First-principles data

* Sr₄V₂O₄(Se₂O₅)(SeO₃)₄ in Fdd2, structure relaxed at the r²SCAN level: DD-r2SCANH with spin-orbit coupling calculated E_g (direct) 5.48 eV; vs observed: band gap 2.66 eV (powder, UV-vis diffuse reflectance)
* Pb₂VO₂(SeO₃)₂Cl in P2₁: DFT (PBE) calculated E_g (direct) 1.66 eV